Simulation summary

| crystal | space group | method | remark | formation enthalpy [eV/atom] | measured |
|---|---|---|---|---|---|
| Au₂Sr₂AsPO₈ | Amm2, No. 38 | r2SCAN+D3(BJ) | - | -1.94 | - |
| InCu₄Mg | F4̄3m, No. 216 | SG4 | - | -0.12 | - |
| ZrLiCsF₆ | P312, No. 149 | HSE06 | - | -3.58 | - |
| ordered CdSn₀.₅Si₀.₅Bi₂ | I4̄, No. 82 | HSE06 | - | 0.11 | - |
| AgAsN₂ | I4̄2d, No. 122 | RPA@r2SCAN | - | 0.50 | - |
| Ni₅Sc | Cmmm, No. 65 | SCAN | doubtful: it includes the strain energy of another functional's geometry | -0.22 | - |
| WHf₂Se₂Te₄ | P3m1, No. 156 | PBEsol | doubtful: it includes the strain energy of another functional's geometry | -0.65 | - |
| Ba₂CN₂Cl₂ | C2/m, No. 12 | N12 | - | -1.57 | - |
| RbAlSe2 | I4/mcm | LDA | - | -1.14 | - |
| In₃Sc₃BN₇ | R3m, No. 160 | LDA | doubtful: it includes the strain energy of another functional's geometry | -0.75 | - |
| CdAu₂SiSe₄ | I4̄2m, No. 121 | PBEsol | - | -0.19 | - |
| TiTa2Si2C5 | P3m1 | LDA | - | -0.05 | - |
| Hf2Zr2Al3 | P6/mmm | PBEsol | - | -0.42 | - |
| Cs4H4TeS3 | Cm | r²SCAN | - | -0.74 | - |
| Zn₂CuZr₃ | P4mm, No. 99 | r2SCAN+D3(BJ)-ATM+SOC | - | -0.19 | - |
| AgCu₂K₃C₆ | C2/m, No. 12 | vdW-DF-cx | doubtful: it includes the strain energy of another functional's geometry | 0.35 | - |
| HfZrN2 | R-3m | HSE06 | doubtful: it includes the strain energy of another functional's geometry | -1.81 | - |
| TaW₃ | Ama2, No. 40 | SevenNet-l3i5 (machine-learned potential) | - | -0.07 | - |
| TiNbGe | I4/mmm | PBEsol | - | -0.58 | - |
| Sc2GeSe4 | R-3m | rVV10 | - | -0.60 | - |
| Ga₂ZnSe₄ | P4̄2m, No. 111 | WC | - | -0.62 | - |
| ordered Mg₀.₅Hg₀.₅PbAs₁.₅P₀.₅ | P1, No. 1 | PBEsol | - | 0.04 | - |
| MgLiBO₃ | P1̄, No. 2 | r2SCAN+D3(BJ)-ATM | doubtful: it includes the strain energy of another functional's geometry | -2.73 | - |
| ordered BeZn₀.₅Cd₀.₅Se₂ | Pc, No. 7 | PBEsol | - | -0.69 | - |
| AgAu₂In₂ | P3̄m1, No. 164 | mBEEF | - | -0.27 | - |
| PbHgSSe | P6₃mc, No. 186 | LDA | - | -0.29 | - |
| ZnHg3S3Se | R3m | LDA | - | -0.36 | - |
| MgPd2Zn | Cmmm | HSE06 | doubtful: it includes the strain energy of another functional's geometry | -0.80 | - |
| InTe | Pnnm, No. 58 | AM05 | doubtful: it includes the strain energy of another functional's geometry | -0.25 | InTe (I4/mcm): formation enthalpy -0.369 eV/atom (298.15 K, direct synthesis in a calorimetric bomb) |
| NbTiCAs | P6̄m2, No. 187 | rVV10 | - | -0.73 | - |
| SnAuCa₂ | P4/mmm, No. 123 | HSE06 | doubtful: it includes the strain energy of another functional's geometry | -0.69 | - |
| Mg4SSe2Te | P-4m2 | PBEsol | - | -1.15 | - |